Volume: calculated and measured

Rb7Au5O2 (Immm). Calculations give 31.35 Å³/atom with r2SCAN and 33.49 Å³/atom with PBE. Experiment gives 31.26 Å³/atom (diffraction) and 31.53 Å³/atom (diffraction).

NpSb (Fm-3m). Calculations give 28.62 Å³/atom with PBEsol, 30.16 Å³/atom with HSE06 and 30.58 Å³/atom with PBE. In the lab it is 30.58 Å³/atom (diffraction).

Cs2U3O8(TeO3)2 (P-1). Calculations give 19.74 Å³/atom with r2SCAN. In the lab it is 19.02 Å³/atom (diffraction).

Cs3Cr2Cl9 (P63/mmc). Calculations give 28.07 Å³/atom with r²SCAN+U+rVV10. Experiment gives 28.91 Å³/atom (diffraction) and 28.85 Å³/atom (diffraction).

glaserite-type K3TmV2O8. Calculations give 15.64 Å³/atom with r²SCAN+rVV10, 16.9 Å³/atom with PBE+U and 15.96 Å³/atom with r2SCAN. Experiment gives 16.29 Å³/atom (293 K, diffraction).

gehlenite (Ca2Al2SiO7). Calculations give 12.34 Å³/atom with r2SCAN. Measurements give 12.57 Å³/atom (diffraction).

C6H2Cl3OTl (C2/c). Calculations give 14.99 Å³/atom with r²SCAN+rVV10. Measurements give 15.62 Å³/atom (100 K, diffraction).

HfRh (Pm-3m). Calculations give 16.89 Å³/atom with PBEsol, 17.22 Å³/atom with r2SCAN and 16.44 Å³/atom with LDA. Measurements give 16.80 Å³/atom (diffraction).

C10H2Cl4F3NO2 (P-1). Calculations give 13.53 Å³/atom with r²SCAN+rVV10. In the lab it is 14.04 Å³/atom (113 K, diffraction).

CuC10N2H8I2Cl2 (P-1). Calculations give 13.39 Å³/atom with r²SCAN+D3(BJ), 13.38 Å³/atom with rVV10 and 13.23 Å³/atom with r²SCAN+rVV10. In the lab it is 13.66 Å³/atom (120 K, diffraction).

Na2In2B2P4O16(OH)2 (P21/c). Calculations give 11.15 Å³/atom with r2SCAN. In the lab it is 11.12 Å³/atom (diffraction) and 11.17 Å³/atom (diffraction).

HoNi2P2 (I4/mmm). Calculations give 13.74 Å³/atom with r2SCAN. Experiment gives 13.83 Å³/atom (diffraction).